Calculated properties

Crystal; Symmetry; System; Functional; Remark; Result; expt.
beta-GaS; P63/mmc; started as P63/mmc; HSE06@PBE; -; theoretical smallest direct gap 2.558 eV; smallest direct gap 2.92 eV (modulated reflectance at room temperature)
hexagonal Ag₄InGe; P6̄m2, hexagonal; -; PBE; -; energy of formation 0.08 eV/atom; -
orthorhombic TiMoH; Amm2, orthorhombic; (001) biaxial strain, ε = -2.4%; LDA; -; "density of states within about 0.2 eV of the Fermi level 0.647 states/eV per atom; mean Fermi velocity 4.344 10⁵ m/s"; -
L12 NiPt₃; -; -; rev-vdW-DF2; -; energy of formation -0.06 eV/atom; -
cubic Ca₂TiSnO₆; Fm3̄m, cubic; -; PBE; -; theoretical band gap 3.31 eV; -
Mg2LiIr3In2; P-4m2; on the lattice of Mg2LiNi3In2; optB88-vdW; -; density of states at the Fermi level 0.252 states/eV per atom; -
monoclinic ordered Hf₀.₁₂₅Ti₀.₈₇₅Si; Pm, monoclinic; -0.8% strain applied along the [100] axis; PET-MAD-S 1.6 (machine-learned potential); -; "energy relative to the unstrained cell 0.826 meV/atom; uniaxial stress, positive in tension -2.188 GPa"; -
monoclinic AgZn₂GaO₄; P2/m, monoclinic; -; PBE; doubtful: it includes the strain energy of another functional's geometry; energy of formation -1.13 eV/atom; -
ZrTe₅; -; 2D sheet, +0.8% in-plane biaxial strain; TPSS; -; work function 4.45 eV; -
monoclinic PbGe₂SiO₈; C2, monoclinic; in the SnGe₂SiO₈ lattice; PBE; -; "mean distance to the nearest neighbour 1.740 Å; mean distance from the Pb site to its 4 nearest neighbours 2.097 Å"; -
trigonal In₂AlAsSb₂; P3m1, trigonal; 2 GPa; RPBE; -; theoretical band gap 0.00 eV; -
tetragonal RbAg₃BrICl₂; P4/mmm, tetragonal; -; PET-OMat-S (machine-learned potential); -; energy of formation -0.71 eV/atom; -
SnGeO4; I41/a; -; PBEsol; -; lowest optical phonon at the zone centre (negative if imaginary) 111.9 cm⁻¹; -
TiSn2S6; P-3m1; -; optB88-vdW; -; hole mass (harmonic mean over directions) 0.907 m_e; -
monoclinic ZrMo₃N₄; C2/m, monoclinic; -; PET-OMat-S (machine-learned potential); -; lowest optical phonon at the zone centre (negative if imaginary) 55.69 cm⁻¹; -
tetragonal NaSb; P4/mmm, tetragonal; in the NaPb lattice; MACE-MPA-0 (machine-learned potential); without LO-TO splitting; top optical phonon 137 cm-1; -
tetragonal ZrFe₄Al₈; I4/mmm, tetragonal; FM; LAK; -; net moment 0.54 μB/atom; -
cubic NiCd₃; Pm3̄m, cubic; in the PdCd₃ lattice; PBEsol; -; net moment 0.00 μB/atom; -
monoclinic NbW₃S₈; Cm, monoclinic; -1% strain applied along the [010] axis; rev-vdW-DF2; -; volume 17.9 Å³/atom; -
rhombohedral ordered Zn₀.₅Cd₀.₅Se; R3m, rhombohedral; -; LDA; -; volume 25.0 Å³/atom; -
hexagonal MoSeS; P6̄m2, hexagonal; (0001) biaxial strain, ε = +0.75%; LDA; -; hole mass (harmonic mean over directions) 0.774 m_e; -
CrVO₄-III; -; -1% strain applied along the [001] axis; SCAN; -; mean electron mass 1.11 m_e; -
In3GaP4; P-43m; -3.6% uniaxial strain along [110]; PET-OMat-S (machine-learned potential); without LO-TO splitting; top optical phonon 329 cm-1; -
orthorhombic ordered Hf₀.₃₇₅Ti₀.₆₂₅Si; Pmm2, orthorhombic; -; PBEsol; -; energy of formation -0.57 eV/atom; -
trigonal PbSiGe₂; P3m1, trigonal; (0001) biaxial strain, ε_∥ = +1.5%, ε_⊥ = 0; LDA; doubtful; mean Fermi velocity 3.800 10⁵ m/s; -
cubic NiCu₂Ti; F4̄3m, cubic; in the AgCu₂Ti lattice; PBEsol; -; theoretical band gap 0.00 eV; -
monoclinic ordered Ge₀.₂₅Si₀.₇₅O₂; C2/m, monoclinic; (100) biaxial strain, ε = +3%; PBE; -; mean electron mass 0.37 m_e; -
L12 Ni₃Fe; Pm3̄m, cubic; 2.5 GPa; PBEsol; -; net moment 1.16 μB/atom; Ni3Fe (Pm-3m) at ambient pressure: saturation moment per atom 1.183 μB (magnetic induction)
monoclinic ordered Mg₀.₅Zn₀.₅H₂O₂; P2/m, monoclinic; (100) biaxial strain, ε = +1.2%; HSE06@PBE; -; theoretical band gap 4.97 eV; -
trigonal BAlAsSb; P3m1, trigonal; -; PET-MAD-S 1.6 (machine-learned potential); -; "shear modulus (Hill average) 35.37 GPa; Young's modulus (Hill average) 90.35 GPa; elastic constant C11 90.67 GPa; elastic constant C12 36.77 GPa; elastic constant C13 51.06 GPa; elastic constant C33 193.4 GPa"; -
Hf3SiO8; C2/m; +1% biaxial strain in the (010) plane; PBE; -; mean electron mass 0.67 m_e; -
orthorhombic InAuO; Cmme, orthorhombic; -; LAK; -; density of states within about 0.4 eV of the Fermi level 0.106 states/eV per atom; -